{"formula": "rutile-type RuO2", "xc": "rSCAN", "remark": "doubtful: it includes the strain energy of another functional's geometry", "E_form [eV atom⁻¹]": -1.18, "measured": "formation enthalpy = -305.1 kJ/mol, or -1.054 eV/atom (298 K, Kubaschewski thermochemical tables)"}
{"formula": "Si11 Sn1", "sg": "R3, #146", "xc": "GGA-PBEsol", "remark": "doubtful: it includes the strain energy of another functional's geometry", "E_form [eV atom⁻¹]": 0.06}
{"formula": "Mn1 Ni1 O6 Tb2", "sg": "P21/c, #14", "xc": "PBE+U", "E_form [eV atom⁻¹]": -2.86}
{"formula": "Bi1 K1 O6 Sn2", "sg": "P4/mmm, #123", "xc": "MACE-MPA-0 (machine-learned potential)", "E_form [eV atom⁻¹]": -1.61}